compound & space group & case & functional & remark & result & experimental value \\
\hline
Ge2SiN4 & P21/m & - & GGA-PBEsol & - & electron band mass 0.34 m0 & - \\
hexagonal SbNbSe$_4$ & P$\bar{6}$m2, no. 187 & - & DFT-LDA & - & density of states N(E) averaged over approximately E$_F$ ± 0.2 eV 0.740 states/eV per atom & - \\
tetragonal SnS$_2$ (tin disulfide) & I$\bar{4}$2d, no. 122 & - & PBE+D3(BJ) & - & relative energy E$_{rel}$ (reference: Fd$\bar{3}$m structure) 109.0 meV/atom & - \\
SiO2 & P3121 & +2.4% biaxial strain in the (0001) plane & DFT-LDA & - & minimum optical phonon frequency ω$_{min}$ at the Γ point (imaginary modes negative) 116.4 1/cm; average ε$_∞$ 2.469; mean long-wavelength refractive index 1.571; optical anisotropy Δn (n$_e$ − n$_o$) 0.002 & unstrained SiO2 (quartz, P3121): refractive index = 1.544 (at 589 nm, birefringent), size of the birefringence = 0.009 (approximate value); unstrained SiO2 (α-quartz, P3121): electronic permittivity = 2.4 \\
CsCl-type PdLi & Pm$\bar{3}$m, no. 221 & - & SevenNet-l3i5 (machine-learned potential) & - & formation enthalpy -0.4 eV atom⁻¹ & - \\
3R-tungsten diselenide & R3m, no. 160 & at 3 GPa & DFT-LDA & - & cell volume per atom 19 Å^3/atom & WSe2 (P63/mmc) at ambient pressure: volume = 20.15 Å³/atom (diffraction) \\
WTe$_2$ (tungsten ditelluride) & - & nanosheet, under an in-plane biaxial strain of +1.6% & GGA-PBEsol & - & electron work function 4.5 eV & - \\
trigonal HgMgSe$_2$ & P3m1, no. 156 & - & GGA-PBEsol & - & lattice parameter along the a axis 4.291 Å; c 6.918 Å; density 5.762 g/cm3; mean nearest-neighbour (NN) spacing 2.601 Å; shortest Se–neighbor distance in the first coordination shell 2.583 Å; longest Se bond length in the first coordination shell 2.659 Å & - \\
tetragonal MoSiC$_2$ & P$\bar{4}$m2, no. 115 & - & GGA-PBEsol & - & density of states N(E) averaged over approximately E$_F$ ± 0.2 eV 0.672 states/eV per atom; average v$_F$ 3.864 10⁵ m/s & - \\
MoIr2B4 & Immm & - & LAK & - & density of states N(E) averaged over approximately E$_F$ ± 0.2 eV 0.242 states/eV per atom & - \\
tetragonal GaBSb$_2$ & P$\bar{4}$m2, no. 115 & - & MS2 & - & computed VBM–CBM gap 0.0 eV & - \\
hexagonal K$_4$PCl & P$\bar{6}$m2, no. 187 & - & PET-MAD-S 1.6 (machine-learned potential) & - & bulk modulus B$_0$ 16 GPa & - \\
orthorhombic Tl$_2$Sr$_2$NP & Pmmm, no. 47 & - & GGA-PBE & - & density of states N(E) averaged over approximately E$_F$ ± 0.2 eV 0.468 states/eV per atom & - \\
HgZnSeTe & R3m & - & MACE-MPA-0 (machine-learned potential) & without LO-TO splitting & highest phonon wavenumber at q = 0 (without LO–TO splitting) 119 1/cm & - \\
tetragonal LuNi$_2$B$_2$C (lutetium nickel borocarbide) & I4/mmm, no. 139 & - & GGA-PBE & - & lattice parameter along the a axis 3.471 Å; c 10.55 Å; density 8.513 g/cm3; mean nearest-neighbour (NN) spacing 1.849 Å; shortest C–neighbor distance in the first coordination shell 1.492 Å; longest C bond length in the first coordination shell 1.492 Å & a = 3.463 Å (298 K) \\
Sn5C3Ge2 & R3m & - & GGA-PBE & - & cell volume per atom 21 Å^3/atom & - \\
NiAs-type CuSn & - & - & GGA-PBEsol & - & density of states N(E) averaged over approximately E$_F$ ± 0.2 eV 0.311 states/eV per atom; average v$_F$ 11.53 10⁵ m/s & - \\
monoclinic Mg$_8$YCs & C2/m, no. 12 & - & GGA-PBE & - & cell volume per atom 30 Å^3/atom & - \\
trigonal MoTiS$_2$Te$_2$ & P3m1, no. 156 & - & DFT-LDA & doubtful: it includes the strain energy of another functional's geometry & formation enthalpy -0.8 eV atom⁻¹ & - \\
rhombohedral Si$_3$Ge$_3$N$_8$ & R3, no. 146 & - & GLLB-SC & - & computed smallest direct gap 4.921 eV & - \\
tetragonal Al$_2$Ga & I4/mmm, no. 139 & - & GGA-PBEsol & - & density of states N(E) averaged over approximately E$_F$ ± 0.2 eV 0.400 states/eV per atom & - \\
cubic FePt$_3$ & Pm$\bar{3}$m, no. 221 & using the Ni$_3$Fe cell parameters & GGA-PBE & - & mean nearest-neighbour (NN) spacing 2.504 Å; mean distance d$_{avg}$ of the 12 nearest atoms from the Pt site 2.504 Å & - \\
GeHfO3 & Pm-3m & - & GGA-PBE & - & computed smallest direct gap 1.874 eV & - \\
CaSrHg2 & Fm-3m & - & DFT-LDA & - & cell volume per atom 26 Å^3/atom & - \\